{"formula": "1T-hafnium diselenide", "case": "under biaxial strain of -1.5% in the (0001) plane", "xc": "HSE", "calculated direct gap Eg,dir [eV]": 1.949, "observed": "unstrained HfSe2 (1T, P-3m1): smallest direct gap 2.02 eV (reflectivity)"}
{"formula": "ordered Mg0.25Hg0.75S", "sg": "Pm, No. 6", "xc": "PBE+D3(BJ)", "calculated direct gap Eg,dir [eV]": 0.246}
{"formula": "ScAlBN3", "sg": "P3m1, No. 156", "xc": "r²SCAN", "calculated direct gap Eg,dir [eV]": 3.160}
{"formula": "ordered Ge1.5Si1.5N4", "sg": "P-6, No. 174", "xc": "PBE0", "calculated direct gap Eg,dir [eV]": 5.424}
{"formula": "θ-alumina", "xc": "HSEsol", "calculated direct gap Eg,dir [eV]": 6.463, "observed": "Al2O3 (α, R-3c): band gap 8.7 eV (single crystal)"}
{"formula": "Ge2Sc2Te5", "sg": "P-3m1", "xc": "HSEsol", "calculated direct gap Eg,dir [eV]": 1.150}
{"formula": "CdZnSn2O6", "sg": "R3", "xc": "GGA-PBEsol", "calculated direct gap Eg,dir [eV]": 1.279}
{"formula": "c-boron phosphide", "xc": "PBE+D3(BJ)", "calculated direct gap Eg,dir [eV]": 3.434, "observed": "BP (F-43m): smallest direct gap 4.25 eV (film, photo- and electroreflectance)"}